How well do first-principles methods describe r-BN?

Lattice constant a
- calculated, r²SCAN+rVV10: 2.5 Å
- calculated, rVV10: 2.516 Å
- calculated, rev-vdW-DF2: 2.512 Å
- lab: 2.504 Å (r-BN)

Band gap
- calculated, DFT-PBEsol: 3.99 eV
- calculated, DFT-PBE: 4.10 eV
- calculated, DFT-r2SCAN: 4.65 eV
- calculated, vdW-DF-cx: 3.89 eV
- calculated, r²SCAN-L: 4.32 eV
- calculated, DFT (LDA): 3.92 eV
- calculated, DFT-HSE06: 5.40 eV
- calculated, GW (G0W0@PBE): 5.69 eV
- calculated, GW (G0W0@r²SCAN): 6.43 eV
- calculated, GFN1-xTB (tight binding): 4.03 eV
- calculated, MN12-SX: 5.40 eV
- calculated, SCAN: 4.60 eV
- calculated, an optimally tuned hybrid: 6.60 eV
- calculated, HSE06+D3: 5.46 eV
- lab: 5.95 eV (optical gap, 3-layer polytype, 8 K, micro-photoluminescence)

Formation energy
- calculated, HSE06+D3: -1.355 eV/atom
- calculated, r²SCAN+D4: -1.402 eV/atom
- calculated, r²SCAN+rVV10: -1.41 eV/atom
- calculated, DFT-r2SCAN: -1.38 eV/atom
- calculated, rVV10: -1.331 eV/atom
- calculated, rev-vdW-DF2: -1.368 eV/atom
- calculated, DFT (LDA): -1.55 eV/atom
- calculated, optB86b-vdW: -1.35 eV/atom
- lab: -247.6 kJ/mol, or -1.283 eV/atom (formation enthalpy, r-BN (rhombohedral), 298 K, derived from measured w-BN to r-BN transformation enthalpy, transformation enthalpy calorimetry)

Highest zone-center phonon (calculated without LO-TO splitting)
- calculated, r²SCAN+rVV10: 1364 cm⁻¹
- calculated, rev-vdW-DF2: 1344 cm⁻¹
- calculated, vdW-DF-cx: 1387 cm⁻¹
- calculated, GFN1-xTB (tight binding): 1255 cm⁻¹
- calculated, optB86b-vdW: 1341 cm⁻¹
- calculated, DFT (LDA): 1390 cm⁻¹
- calculated, DFT-r2SCAN: 1370 cm⁻¹
- calculated, r²SCAN+D4: 1375 cm⁻¹
- lab: 1366 cm⁻¹ (rhombohedral, ABC stacking, powder, Raman spectroscopy)